Simulation summary

We ran r2SCAN on tetragonal GaAl₈ (I4/mmm) and found that its V/N is 16.0 Å³ per atom.

We ran r2SCAN+D3(BJ) on monoclinic MoP₂ (molybdenum diphosphide) (C2/m) (-3% biaxial strain in the (001) plane) and found that its V/N is 13.8 Å³ per atom.

When monoclinic AgCuGe₄P₆ (Cm) is calculated with vdW-DF2, the V/N is 22.7 Å³ per atom.

When trigonal ZnBeSeTe (P3m1) (at 0.5 GPa) is calculated with PBEsol, the V/N is 22.1 Å³ per atom.

We ran r2SCAN+rVV10 on monoclinic SnPbZnMgS₄ (P2/m) (+2.4% uniaxial strain along [010]) and found that its V/N is 21.1 Å³ per atom.

We ran r2SCAN+SOC on tetragonal Al₄Ta₂Zr (I4/mmm) and found that its V/N is 17.4 Å³ per atom.

When 2H-tin(IV) sulfide (P3̄m1) (+2.4% uniaxial strain along [11-20]) is calculated with rev-vdW-DF2, the V/N is 23.2 Å³ per atom.

We ran TM on rhombohedral Bi₃Al₃KCs₂H₃ (R3) and found that its V/N is 28.0 Å³ per atom.

We ran PET-OMAD-S (machine-learned potential) on CoCN2 (P63/mmc) (-1% biaxial strain in the (0001) plane) and found that its V/N is 8.4 Å³ per atom.

When tetragonal In₂Au₂Ba (I4/mmm) is calculated with HSE06, the V/N is 26.6 Å³ per atom. In experiments on In2Au2Ba (Pnma), the volume is 25.51 Å³/atom (293 K, diffraction).

We ran SCAN+rVV10 on NbV2Mo (F-43m) and found that its V/N is 14.8 Å³ per atom.

When cubic NbW₃ (Pm3̄n) is calculated with MACE-MPA-0 (machine-learned potential), the V/N is 16.9 Å³ per atom.